Computed values

Q: What does r2SCAN+rVV10 give for C₂₀H₁₆F₈I₄O₄ (space group P1̄, triclinic)?
A: The volume is 12.2 Å³ per atom.

Task: estimate the r2SCAN result for TiNiPtGa (space group I-4m2).
Answer: volume 13.9 Å³ per atom

Q: What does r2SCAN give for Au₃Sn₂ (space group P3̄m1, trigonal)?
A: The volume is 22.4 Å³ per atom.

Q: What does r2SCAN give for NbFeRh₁₄ (space group P4/mmm, tetragonal)?
A: The volume is 13.9 Å³ per atom.

Q: What does r2SCAN+rVV10 give for AcPuN₂I (space group P2₁/m, monoclinic)?
A: The volume is 25.1 Å³ per atom.

Task: estimate the r2SCAN result for LiCaTa₂O₆F (space group Imma, orthorhombic).
Answer: volume 12.6 Å³ per atom

Task: estimate the r2SCAN result for La₃Co (space group P6₃/mcm, hexagonal).
Answer: volume 31.9 Å³ per atom

In experiments on GeTe (Fm-3m), the volume is 26.81 Å³/atom (diffraction).
Q: What does r2SCAN+rVV10 give for germanium(II) telluride (GeTe) (space group R3̄m, rhombohedral)?
A: The volume is 28.5 Å³ per atom.

Q: What does r2SCAN give for FePd₂Pt₉ (space group P4/mmm, tetragonal)?
A: The volume is 15.0 Å³ per atom.

Task: estimate the r2SCAN result for Li₂LaAcF₈ (space group I4̄, tetragonal).
Answer: volume 14.2 Å³ per atom

Task: estimate the r2SCAN result for Pd₂PtIn (space group P4/mmm, tetragonal).
Answer: volume 16.0 Å³ per atom

Task: estimate the r2SCAN result for Co₂Ge₃ (space group C2/c, monoclinic).
Answer: volume 14.7 Å³ per atom